{"compound": "CaFeRhC2", "space_group": "I-4m2", "method": "r²SCAN", "volume [Å³/atom]": 13.0}
{"compound": "TlNdSiS4", "space_group": "P21/m", "method": "r2SCAN+rVV10", "volume [Å³/atom]": 24.8}
{"compound": "Fe8Co", "space_group": "I4/mmm, tetragonal", "method": "r²SCAN", "volume [Å³/atom]": 11.7}
{"compound": "NaZn4AsP2", "space_group": "R-3m, rhombohedral", "method": "r²SCAN", "volume [Å³/atom]": 19.1}
{"compound": "CrZrSe3", "space_group": "R-3, rhombohedral", "method": "r²SCAN", "volume [Å³/atom]": 22.6}
{"compound": "Ag3GeS4", "space_group": "I-42m, tetragonal", "method": "r²SCAN", "volume [Å³/atom]": 22.4}
{"compound": "LiBiCu2F8", "space_group": "I422, tetragonal", "method": "r²SCAN", "volume [Å³/atom]": 12.2}
{"compound": "ScMnRuAl", "space_group": "F-43m, cubic", "method": "r²SCAN", "volume [Å³/atom]": 15.3}
{"compound": "Cs2VCl4F2", "space_group": "C2/m, monoclinic", "method": "r2SCAN+U+rVV10", "volume [Å³/atom]": 27.4}
{"compound": "bøgvadite (Na2Ba2SrAl4F20)", "method": "r²SCAN", "volume [Å³/atom]": 12.9}
{"compound": "Ta2CoIrGe2", "space_group": "Pm, monoclinic", "method": "r²SCAN", "volume [Å³/atom]": 16.5}
{"compound": "Rb2ZnSi2O6", "space_group": "C2221, orthorhombic", "method": "r²SCAN", "volume [Å³/atom]": 15.1}
{"compound": "Ba2NiC2", "space_group": "P-3m1, trigonal", "method": "r²SCAN", "volume [Å³/atom]": 22.8}
{"compound": "TlCo3O6", "space_group": "C2/m, monoclinic", "method": "r2SCAN+U", "volume [Å³/atom]": 11.1}
{"compound": "RbEu4F10", "space_group": "I4/mmm, tetragonal", "method": "r²SCAN", "volume [Å³/atom]": 16.8}
{"compound": "PbCuF5", "space_group": "C2/c, monoclinic", "method": "r²SCAN", "volume [Å³/atom]": 15.4}
{"compound": "Ti4CoCu", "space_group": "P4/mmm, tetragonal", "method": "r²SCAN", "volume [Å³/atom]": 14.8}
{"compound": "CsReBr4", "space_group": "Pbca, orthorhombic", "method": "r2SCAN+rVV10", "volume [Å³/atom]": 33.8, "experiment": "volume 34.55 Å³/atom (diffraction)"}
{"compound": "Sc4C7", "space_group": "P21/c, monoclinic", "method": "r²SCAN", "volume [Å³/atom]": 11.8}
{"compound": "Ba2IF3", "space_group": "P-3m1, trigonal", "method": "r²SCAN", "volume [Å³/atom]": 23.8}
{"compound": "LaYInAl", "space_group": "P4mm, tetragonal", "method": "r²SCAN", "volume [Å³/atom]": 27.1}
{"compound": "C12H22CoN4O6", "space_group": "P-1, triclinic", "method": "r2SCAN+rVV10", "volume [Å³/atom]": 8.3, "experiment": "volume 8.88 Å³/atom (100 K, diffraction)"}
{"compound": "La10Ga5Cl4", "space_group": "I4/mcm, tetragonal", "method": "r2SCAN+rVV10", "volume [Å³/atom]": 27.1, "experiment": "volume 27.30 Å³/atom (diffraction)"}
{"compound": "Ba3Mg2In7", "space_group": "R-3m", "method": "r²SCAN", "volume [Å³/atom]": 29.5}
{"compound": "La5YN5", "space_group": "C2/m, monoclinic", "method": "r²SCAN", "volume [Å³/atom]": 19.4}
{"compound": "BaRhIrSi2", "space_group": "I-4m2, tetragonal", "method": "r²SCAN", "volume [Å³/atom]": 20.6}
{"compound": "U3CrSb5", "space_group": "P63/mcm", "method": "r²SCAN", "volume [Å³/atom]": 25.6}
{"compound": "Sr13Al6Ge8O", "space_group": "C2/m, monoclinic", "method": "r²SCAN", "volume [Å³/atom]": 28.6}
{"compound": "Y3Mg3PtCuAl", "space_group": "P-6, hexagonal", "method": "r²SCAN", "volume [Å³/atom]": 22.2}
{"compound": "Fe3Ge", "space_group": "Fm-3m", "method": "r²SCAN", "volume [Å³/atom]": 11.9, "experiment": "Fe3Ge (P63/mmc): volume 12.21 Å³/atom (diffraction)"}
{"compound": "C10H6O4N4", "space_group": "Fmmm, orthorhombic", "method": "r2SCAN+rVV10", "volume [Å³/atom]": 9.3, "experiment": "volume 9.86 Å³/atom (293 K, diffraction)"}
{"compound": "Ba2LaZn6", "space_group": "P6/mmm", "method": "r²SCAN", "volume [Å³/atom]": 26.2}